{"formula": "InGeTe2", "sg": "R-3m", "case": "+1.5% biaxial strain in the (0001) plane", "xc": "rev-vdW-DF2", "volume [Å³/atom]": 29.9}
{"formula": "K2NiF4-type ZnRb2F4", "xc": "r²SCAN+D4+SOC", "volume [Å³/atom]": 16.5}
{"formula": "In2ZnGeN4", "sg": "I-42m", "xc": "PBEsol", "volume [Å³/atom]": 13.3}
{"formula": "GaNiTa", "sg": "F-43m", "case": "under biaxial strain of -1% in the (001) plane", "xc": "TPSS", "volume [Å³/atom]": 15.3}
{"formula": "B2 YRh", "measured": "volume 19.77 Å³/atom (diffraction)", "xc": "PET-OMAD-S (machine-learned potential)", "volume [Å³/atom]": 19.3}
{"formula": "orthorhombic PbCsBr3", "case": "-1.2% axial strain in the [100] direction", "measured": "unstrained PbCsBr3 (Pnma): volume 39.66 Å³/atom (293 K, diffraction)", "xc": "r2SCAN", "volume [Å³/atom]": 38.3}
{"formula": "half-Heusler RuVSb", "xc": "PBEsol", "volume [Å³/atom]": 17.8}
{"formula": "YTeF", "sg": "C2/m", "xc": "PBEsol", "volume [Å³/atom]": 23.6}
{"formula": "Hg2SeTe", "sg": "P3m1", "xc": "LDA", "volume [Å³/atom]": 31.0}
{"formula": "Al2Te2BrI", "sg": "Cm", "xc": "PET-OMat-S+D3(BJ) (machine-learned potential)", "volume [Å³/atom]": 34.0}
{"formula": "Cu2GeSSe2", "sg": "Cmc21", "case": "+1.2% biaxial strain in the (010) plane", "xc": "MACE-MPA-0 (machine-learned potential)", "volume [Å³/atom]": 21.3}
{"formula": "InPtNb", "sg": "F-43m", "xc": "LDA", "volume [Å³/atom]": 19.4}
{"formula": "ZnCd4S5", "sg": "I-4m2", "xc": "CAM-B3LYP", "volume [Å³/atom]": 24.4}
{"formula": "CaIrNiP2", "sg": "I-4m2", "xc": "PBEsol", "volume [Å³/atom]": 14.8}
{"formula": "RhCsKRbH6", "sg": "P3m1", "xc": "PET-OMAD-S (machine-learned potential)", "volume [Å³/atom]": 22.1}
{"formula": "AlInPAs", "sg": "Pmm2", "case": "under biaxial strain of -2.4% in the (010) plane", "xc": "LDA", "volume [Å³/atom]": 22.7}
{"formula": "TaNb2Au6Ga3", "sg": "Cmmm", "xc": "r²SCAN+SOC", "volume [Å³/atom]": 17.0}
{"formula": "TiCu3LiTe4", "sg": "P-43m", "case": "under biaxial strain of +1.5% in the (111) plane", "xc": "PET-MAD-S 1.6 (machine-learned potential)", "volume [Å³/atom]": 25.5}
{"formula": "GaInTeS5", "sg": "P1", "xc": "PBEsol", "remark": "doubtful: it relaxed to a cell whose proportions differ from the given one's by over 8%", "volume [Å³/atom]": 26.2}
{"formula": "In2BP3", "sg": "I-4m2", "case": "-3% axial strain in the [001] direction", "xc": "PET-OMAD-S (machine-learned potential)", "volume [Å³/atom]": 19.8}
{"formula": "beta-cristobalite-type GeO2", "sg": "I-42d", "case": "+2.4% axial strain in the [001] direction", "measured": "unstrained GeO2 (P42/mnm): volume 9.22 Å³/atom (diffraction)", "xc": "PET-MAD-S 1.6+D3(BJ) (machine-learned potential)", "volume [Å³/atom]": 15.6}
{"formula": "InAl2P3", "sg": "P6_322", "case": "under biaxial strain of -3.6% in the (10-10) plane", "xc": "PBEsol+D3(BJ)", "volume [Å³/atom]": 16.5}
{"formula": "BaLa2Se3", "sg": "P-3m1", "xc": "MACE-MPA-0 (machine-learned potential)", "volume [Å³/atom]": 30.9}
{"formula": "Sn3Mg", "sg": "I4/mmm", "xc": "PBEsol", "volume [Å³/atom]": 25.0}
{"formula": "ZnPb3SeTe3", "sg": "Pm", "xc": "HSE06", "volume [Å³/atom]": 35.5}
{"formula": "Ag2WS4", "sg": "I-42m", "xc": "LDA", "volume [Å³/atom]": 22.3}
{"formula": "WRu2Ga", "sg": "P4/mmm", "xc": "optB86b-vdW", "volume [Å³/atom]": 14.1}
{"formula": "PtNO2F6", "sg": "Cmmm", "case": "external pressure of 3 GPa", "xc": "r²SCAN+D3(BJ)", "volume [Å³/atom]": 11.6}
{"formula": "PtSe", "sg": "P4_2/mmc", "xc": "PET-OMAD-S (machine-learned potential)", "volume [Å³/atom]": 21.3}
{"formula": "In4PAs2Sb", "sg": "R3m", "xc": "r²SCAN+D4", "volume [Å³/atom]": 29.1}
{"formula": "SnCdCu2SSe3", "sg": "Cm", "xc": "PBEsol", "volume [Å³/atom]": 23.1}
{"formula": "Mg4BaGe3", "sg": "P4/mmm", "xc": "LDA", "volume [Å³/atom]": 22.4}